Calculated properties

HSE gives cubic MgBiCsF6 (No. 216) a cell volume per atom of 17.9 A^3/atom.
r2SCAN+D4 predicts that BPH2F6 (P21/m) has a cell volume per atom of 11.5 A^3/atom.
r²SCAN gives Ba2Ni3O5 (I-4m2) a cell volume per atom of 14.7 A^3/atom.
r²SCAN gives triclinic Sn2GaCsS6 (No. 1) a cell volume per atom of 28.3 A^3/atom.
r²SCAN predicts that Cs2AgGdCl6 (Fm-3m) has a cell volume per atom of 31.3 A^3/atom.
r2SCAN+rVV10 predicts that fluorite cadmium difluoride has a cell volume per atom of 12.9 A^3/atom. Experiment gives it a volume of 13.03 Å³/atom (diffraction).
r2SCAN+U predicts that orthorhombic Al2Fe3CoO8 (No. 20) has a cell volume per atom of 10.2 A^3/atom.
HSE gives trigonal Bi2RbClF6 (No. 164) a cell volume per atom of 17.4 A^3/atom.
r²SCAN gives KV4C2O3 (P63/mmc) a cell volume per atom of 10.1 A^3/atom.
r²SCAN gives CsLu2Cu3Se5 (Cmcm) a cell volume per atom of 23.1 A^3/atom. Experiment gives it a volume of 23.17 Å³/atom (diffraction).
r²SCAN predicts that tetragonal Ti2Na2Sb2O (No. 139) has a cell volume per atom of 20.5 A^3/atom. In the lab, it shows a volume of 20.40 Å³/atom (diffraction).
r2SCAN+rVV10 gives monoclinic CrMn2I3Br4 (No. 12) a cell volume per atom of 31.6 A^3/atom.